We ran GGA-PBEsol on Y4Al4Ge3Si (Amm2) (+3% biaxial strain in the (001) plane, other dimensions held) and found that its nearest-neighbor distance averaged over all atoms is 2.810 Å, its shortest Ge–X distance (X in the first shell) is 2.752 Å and its maximum first-shell bond length around germanium is 3.097 Å. We ran r2SCAN meta-GGA on ordered Ge0.5Si0.5O2 (P21, no. 4) (at 2 GPa) and found that its maximum first-shell bond length around silicon is 1.626 Å and its volumetric strain is -7.331 %. We ran GFN1-xTB (tight binding) on ordered W0.75Mo0.25Se2 (Pmm2, no. 25) (+3% biaxial strain in the (010) plane, other dimensions held) and found that its hole effective mass (harmonic mean over directions) is 0.663 m_0, its E_strain is 19.45 meV atom⁻¹ and its mean in-plane stress σ∥ (positive = tensile) is 5.163 GPa. When TaNbVN3 (P3m1) is calculated with SevenNet-l3i5 (machine-learned potential), the Voigt–Reuss–Hill shear modulus is 111.3 GPa, the isotropic Young's modulus in the Voigt–Reuss–Hill (VRH) scheme is 283.5 GPa, the elastic modulus C11 is 337.2 GPa, the elastic modulus C12 is 99.33 GPa, the elastic modulus C13 is 132.3 GPa and the elastic modulus C33 is 526.0 GPa. When CaSrZr2O6 (Amm2) is calculated with SevenNet-0+D3(BJ) (machine-learned potential), the V/N is 15 Å3/atom. When Cu2MgSnS4 (I-4) is calculated with WC, the theoretical band gap Eg is 0.4 eV. Experimentally, Cu2MgSnS4 (I-4) has a band gap of 1.55 eV (film, optical absorption). When bismuth tantalum oxide (BiTaO4) (Cmmm, no. 65) (started as Cmmm) is calculated with GGA-PBEsol, the E_f is -2.1 eV/atom. When ordered Sn0.5Si0.5O2 (Cmmm, no. 65) (-1.5% biaxial strain in the (001) plane) is calculated with HSE06@PBE, the theoretical Eg^dir is 3.921 eV.